Task: estimate the r2SCAN+U+rVV10 result for monoclinic PbMoCl$_6$ (C2).
Answer: largest atom-resolved magnetic moment 1.90 Bohr magnetons, magnetic polarization J 0.11 T and energetic preference for ferromagnetism over the lowest-lying alternative ordering 2 meV per magnetic atom

Task: estimate the r2SCAN result for orthorhombic CoInCrS$_4$ (Imma).
Answer: largest atom-resolved magnetic moment 2.72 Bohr magnetons, magnetic polarization J 0.00 T and energetic preference for ferromagnetism over the lowest-lying alternative ordering -44 meV per magnetic atom

Task: estimate the r2SCAN+rVV10 result for monoclinic CsOsTeO$_6$ (P2/c).
Answer: largest atom-resolved magnetic moment 1.10 Bohr magnetons and magnetic polarization J 0.00 T

Q: What does r2SCAN give for monoclinic NaNd$_2$OsO$_6$ (P2$_1$/c) (remark: 4f moments left out)?
A: The largest atom-resolved magnetic moment is 1.37 Bohr magnetons, the magnetic polarization J is 0.00 T and the energetic preference for ferromagnetism over the lowest-lying alternative ordering is -13 meV per magnetic atom.
Experimentally, it has an ordered moment of 1.6 μB (double perovskite, for Nd, neutron powder diffraction).

Q: What does PBE give for monoclinic BaYb$_2$F$_8$ (C2/m)?
A: The largest atom-resolved magnetic moment is 0.92 Bohr magnetons, the magnetic polarization J is 0.15 T and the energetic preference for ferromagnetism over the lowest-lying alternative ordering is 0.0 meV per magnetic atom.

Q: What does r2SCAN+U+rVV10 give for monoclinic CuMn$_3$Cl$_8$ (C2/m)?
A: The largest atom-resolved magnetic moment is 4.42 Bohr magnetons, the magnetic polarization J is 0.64 T and the energetic preference for ferromagnetism over the lowest-lying alternative ordering is 10 meV per magnetic atom.

Q: What does r2SCAN+U give for orthorhombic iron(II) perrhenate (Pmn2$_1$)?
A: The largest atom-resolved magnetic moment is 3.45 Bohr magnetons, the magnetic polarization J is 0.00 T and the energetic preference for ferromagnetism over the lowest-lying alternative ordering is -1 meV per magnetic atom.

Task: estimate the r2SCAN+rVV10 result for orthorhombic FeTlAs (Pmm2).
Answer: largest atom-resolved magnetic moment 2.85 Bohr magnetons, magnetic polarization J 0.00 T, magnitude of the spin polarisation P at the Fermi energy 0.0 % and energetic preference for ferromagnetism over the lowest-lying alternative ordering -156 meV per magnetic atom

Task: estimate the r2SCAN+U+rVV10 result for monoclinic MnNbBr$_4$Cl$_2$ (C2) (remark: the magnetic order is undecided).
Answer: largest atom-resolved magnetic moment 4.50 Bohr magnetons, magnetic polarization J 0.21 T and energetic preference for ferromagnetism over the lowest-lying alternative ordering -2 meV per magnetic atom

Q: What does r2SCAN give for triclinic KCo$_4$O$_8$ (P$\bar{1}$) (remark: the magnetic order is undecided)?
A: The largest atom-resolved magnetic moment is 0.58 Bohr magnetons, the magnetic polarization J is 0.00 T, the magnitude of the spin polarisation P at the Fermi energy is 0.0 % and the energetic preference for ferromagnetism over the lowest-lying alternative ordering is -3 meV per magnetic atom.

Task: estimate the PBE result for Gd2Co6Ni11 (R-3m).
Answer: largest atom-resolved magnetic moment 7.07 Bohr magnetons, magnetic polarization J 0.01 T, magnitude of the spin polarisation P at the Fermi energy 72 % and energetic preference for ferromagnetism over the lowest-lying alternative ordering -10 meV per magnetic atom

Task: estimate the PBE+U result for monoclinic Li$_3$Co$_2$Fe$_2$O$_8$ (C2/m).
Answer: largest atom-resolved magnetic moment 3.89 Bohr magnetons, magnetic polarization J 0.00 T and energetic preference for ferromagnetism over the lowest-lying alternative ordering -28 meV per magnetic atom